First-principles data

* BeZnS2 (space group Pmn2_1): LDA (remark: doubtful) hole effective mass (harmonic mean over directions) 0.686 m0
* AlPS4 (space group I222): GW (G0W0 from r²SCAN) calculated band gap E_g 4.48 eV
* CaNbNO2 (space group P4mm): HSE06 volume 13.7 Å³/atom
* MgNbCo2 (space group P4/mmm), same cell size and shape as MgNbPt2: AM05 electronic DOS in a window of about ±0.2 eV centered on the Fermi energy 1.051 states/eV per atom
* BeCdZn2S4 (space group R3m): DSH+SOC calculated minimum direct band gap 3.378 eV
* LiCuS (space group P6_3/mmc): r²SCANh calculated minimum direct band gap 2.118 eV
* BaCaGa4O8 (space group Imm2), at 10 gigapascals: r2SCAN volume 12.8 Å³/atom; vs measured: BaCaGa4O8 (Imm2) at ambient pressure: volume = 14.01 Å³/atom (293 K, diffraction)
* Al2LaPtGa (space group I4mm): HSE06 calculated band gap E_g 0.00 eV
* Sr2CaSbBr2Cl (space group P4/mmm): PBEsol average electron effective mass 0.38 m0
* HgZnSe2 (space group Cm), at 1 gigapascals: r2SCAN frequency of the lowest Γ-point optical mode (negative values denote imaginary frequencies) 17.18 cm-1
* Ca3SnF2 (space group Cmcm), +1.6% isotropic strain within the (001) plane: PBEsol volume 22.8 Å³/atom
* β1-Ni3Si, +6.75% [110]/[001] shear strain: HSE12s electronic DOS in a window of about ±0.2 eV centered on the Fermi energy 0.373 states/eV per atom, Fermi-surface average of v_F 2.135 10⁵ m/s, energy relative to the unstrained structure 18.97 meV/atom, shearing stress 8.601 GPa